Q: What does PBEsol give for hexagonal Rh6CaAs4 (#187)?
A: The density of states within about 0.4 eV of the Fermi level is 0.465 states/eV per atom.

Task: estimate the PBEsol result for a neutral phosphorus-site vacancy (VP) (site 1 of 3) in tetragonal Ni3CuSr2P4 (#115) (calculated in a cell of 30 atoms).
Answer: density of states within about 0.4 eV of the Fermi level 0.494 states/eV per atom

Q: What does r²SCAN+D3(BJ) give for a neutral sulfur-on-selenium antisite (SSe) (next to 2 Cu and 2 In) in monoclinic InCu2Se2S (#9) (calculated in a cell of 36 atoms)?
A: The density of states within about 0.4 eV of the Fermi level is 0.471 states/eV per atom.

Q: What does PBEsol give for hexagonal Pd3Ca2Sb (#194)?
A: The density of states within about 0.4 eV of the Fermi level is 0.479 states/eV per atom.

Task: estimate the HSE03 result for a neutral La vacancy (3-fold site) in La8As5P (I-4) (28-atom cell).
Answer: density of states within about 0.4 eV of the Fermi level 0.697 states/eV per atom

Q: What does HSE12 give for tetragonal AuRhFe2 (#123) (remark: doubtful: it relaxed to a cell whose proportions differ from the given one's by over 8%)?
A: The density of states within about 0.4 eV of the Fermi level is 0.257 states/eV per atom, the spin polarisation near the Fermi level is -34.87 % and the largest spin moment on one atom is 3.501 μB.

Q: What does r2SCAN give for a neutral magnesium-site vacancy (VMg) in hexagonal Y2MgN (#194) (calculated in a cell of 32 atoms)?
A: The density of states within about 0.4 eV of the Fermi level is 0.816 states/eV per atom.

Task: estimate the r2SCAN result for Al substituting for In in Au5In (R32) (1 in 4) (remark: doubtful).
Answer: density of states within about 0.4 eV of the Fermi level 0.310 states/eV per atom

Q: What does PBEsol+SOC give for cubic Cu2Ti (#227)?
A: The density of states within about 0.4 eV of the Fermi level is 1.140 states/eV per atom, the largest spin moment on one atom is 1.090 μB and the largest orbital moment on one atom, in size is 0.012 μB.

Task: estimate the BLYP result for γ′-AlNi3 (#221).
Answer: density of states within about 0.4 eV of the Fermi level 0.903 states/eV per atom, spin polarisation near the Fermi level -25.24 % and largest spin moment on one atom 0.250 μB
When it is measured, the ordered moment is 0.075 μB (cubic Cu3Au type (L1_2), for Ni, magnetisation).

Q: What does HSEsol give for a substitutional cobalt impurity at the tungsten site (CoW) in hexagonal Al5W (#182) (12.5% Co-doped)?
A: The density of states within about 0.4 eV of the Fermi level is 0.179 states/eV per atom.

Task: estimate the r2SCAN result for a neutral palladium-site vacancy (VPd) (next to 6 In and 6 Pd) in monoclinic InPd2 (#12) (calculated in a cell of 36 atoms).
Answer: density of states within about 0.4 eV of the Fermi level 0.327 states/eV per atom

Task: estimate the r2SCAN result for a neutral palladium-on-calcium antisite (PdCa) in orthorhombic PdPt3Ca2Si4 (#21) (calculated in a cell of 30 atoms).
Answer: density of states within about 0.4 eV of the Fermi level 0.400 states/eV per atom

Task: estimate the TM result for GdPt2Ge2 (P4/nmm).
Answer: density of states within about 0.4 eV of the Fermi level 0.567 states/eV per atom, spin polarisation near the Fermi level -13.54 % and largest spin moment on one atom 6.796 μB

Q: What does r2SCAN give for trigonal ordered NbMoS3.5Se0.5 (#156)?
A: The density of states within about 0.4 eV of the Fermi level is 0.352 states/eV per atom.

Task: estimate the HSE06 result for a neutral Pd-on-Pt antisite (site 5 of 5) in RuPt14Pd (P4/mmm) (32-atom cell).
Answer: density of states within about 0.4 eV of the Fermi level 1.099 states/eV per atom

Q: What does rVV10 give for a neutral selenium-site vacancy (VSe) (next to 2 Ti and 1 Zr) in monoclinic Sn2TiZr2Se10 (#12) (calculated in a cell of 30 atoms)?
A: The density of states within about 0.4 eV of the Fermi level is 0.370 states/eV per atom.

Q: What does r2SCAN give for Cl substituting for Se (site 2 of 2) in La4IrSe2S (P2/m) (1 in 8)?
A: The density of states within about 0.4 eV of the Fermi level is 0.695 states/eV per atom.

Task: estimate the HSE06 result for a neutral native calcium interstitial (Ca(i)) in tetragonal In12YCa3 (#123) (calculated in a cell of 32 atoms).
Answer: density of states within about 0.4 eV of the Fermi level 0.389 states/eV per atom

Q: What does BEEF-vdW give for Na substituting for Zr in MgZr2 (C2/m) (1 in 24)?
A: The density of states within about 0.4 eV of the Fermi level is 0.897 states/eV per atom.

Task: estimate the AM05 result for monoclinic Ag4Au3Mg2 (#12).
Answer: density of states within about 0.4 eV of the Fermi level 0.274 states/eV per atom

Task: estimate the HSE06 result for monoclinic Pt3Pd2Te (#12) (remark: doubtful: the average over energy may be far from the value at the Fermi level itself, and can even change the other way).
Answer: density of states within about 0.4 eV of the Fermi level 0.541 states/eV per atom

Task: estimate the HSE06 result for a substitutional gallium impurity at the arsenic site (GaAs) in orthorhombic RhHfAs (#62) (1/8 substitution).
Answer: density of states within about 0.4 eV of the Fermi level 0.302 states/eV per atom

Q: What does PBEsol give for a neutral zinc-on-lanthanum antisite (ZnLa) in hexagonal Zn2Ni3La (#191) (calculated in a cell of 36 atoms)?
A: The density of states within about 0.4 eV of the Fermi level is 0.510 states/eV per atom.